First-principles data

Cd<sub>2</sub>HgZnSe<sub>4</sub> [Imm2, #44] by HSE06 hybrid DFT => atomic volume 27.6 Å^3/atom
VIr<sub>4</sub>Ge<sub>3</sub> [I4/mmm, #139] by PET-OMat-S (machine-learned potential) => atomic volume 14.7 Å^3/atom
Ca<sub>2</sub>SiSe<sub>4</sub> [Cmmm, #65] by SevenNet-l3i5 (machine-learned potential) => atomic volume 27.5 Å^3/atom
C<sub>12</sub>H<sub>12</sub>N<sub>2</sub>Te<sub>2</sub> [P-1, #2] by rVV10 => atomic volume 11.3 Å^3/atom [observed: volume = 11.63 Å³/atom (93 K, diffraction)]
CdHg<sub>3</sub>Te<sub>4</sub> [Pmn2<sub>1</sub>, #31] by GAM => atomic volume 39.4 Å^3/atom
MAX-phase Zr<sub>2</sub>InN, (0001) in-plane biaxial strain of -0.8% by SevenNet-0 (machine-learned potential) => atomic volume 17.7 Å^3/atom
C<sub>6</sub>H<sub>4</sub>F<sub>8</sub>N<sub>2</sub>O<sub>6</sub> [P-1, #2], (100) in-plane biaxial strain of -0.8% by rVV10 => atomic volume 10.3 Å^3/atom [observed: unstrained C6H4F8N2O6 (P-1): volume = 11.69 Å³/atom (293 K, diffraction)]
Bi<sub>3</sub>InS<sub>6</sub> [R3m, #160], at p = 1 GPa by HSE06+D3 => atomic volume 24.6 Å^3/atom